Calculated properties

| Compound | Space group | Case | Theory | Result | expt. |
|---|---|---|---|---|---|
| RbSbSe2 | P-1 | - | HSE06 | theoretical least direct gap 2.28 eV | - |
| PbHfS3 | Pnma, #62 | - | r2SCAN | formation energy -1.32 eV/atom | - |
| Heusler ScAu2Al | - | - | LDA | volume 16.8 Å³/atom | - |
| Na3Sr3VAs4 | P63mc, #186 | - | r2SCAN | magnetic moment 0.18 μB/atom | - |
| YPdAs | P63mc, #186 | - | r2SCAN | shear modulus 42 GPa; Young's modulus 111 GPa | - |
| Ni2PtZn5 | I4/mmm, #139 | - | r2SCAN | volume 12.8 Å³/atom | - |
| Li4CoFe3O8 | P-4m2 | - | r2SCAN+U | density 4.49 g/cm³; energy above competing phases 47 meV/atom | - |
| Ti5B4N3 | P-3m1, #164 | - | PBE | theoretical band gap 0.00 eV | - |
| K2CS3·2H2O | P1, #1 | - | r2SCAN | theoretical band gap 2.01 eV | - |
| LiF3 | P6222 | no spin | PBE | formation energy -1.41 eV/atom | - |
| Heusler Ni2HfGa | - | - | r2SCAN | shear modulus 39 GPa; Young's modulus 108 GPa | - |
| Fe4NiP | P-3m1, #164 | - | r2SCAN | largest atomic moment 2.92 μB; magnetisation 1.90 T; size of the spin polarisation at Fermi level 3 %; lead of parallel spins over the best other order 101 meV per magnetic atom | - |
| ferroelectric alpha-potassium tetrabromozincate | - | - | HSEsol | theoretical least direct gap 4.94 eV; density 3.20 g/cm³; energy above competing phases 13 meV/atom | - |
| CaTh2I6 | C2/m | - | r2SCAN+rVV10 | density 6.07 g/cm³; cohesive energy 4.00 eV/atom | - |
| thallium indium disulfide-III | P63/mmc, #194 | - | PBE | magnetic moment 0.00 μB/atom | - |
| Cu3Mg2V2O10 | P-3m1, #164 | - | r2SCAN | theoretical band gap 0.89 eV | - |
| Mo2BH | I4/mcm, #140 | - | r2SCAN | formation energy -0.16 eV/atom | - |
| La2PdIn8 | P4/mmm, #123 | - | r2SCAN | volume 25.5 Å³/atom | - |
| PbZnF6 | R-3, #148 | - | r2SCAN+rVV10 | density 6.04 g/cm³; energy above competing phases 186 meV/atom; cohesive energy 3.40 eV/atom | - |
| Ba2ScReO6 | Fm-3m, #225 | - | r2SCAN | largest atomic moment 0.84 μB; magnetisation 0.00 T; size of the spin polarisation at Fermi level 0.0 %; lead of parallel spins over the best other order -15 meV per magnetic atom | ordered moment 0.52 μB (powder, for Re, 6 K, elastic neutron scattering) |
| sodium yttrium sulfide | R-3m, #166 | - | r2SCAN | formation energy -2.15 eV/atom | - |
| Li4BeO3 | P-1, #2 | - | PBE | volume 8.2 Å³/atom | - |
| LuZnFeO4 | R3m | - | r2SCAN+U | theoretical least direct gap 2.07 eV | - |
| PbMgOCl2 | C2/m | - | HSE06 | theoretical least direct gap 3.82 eV | - |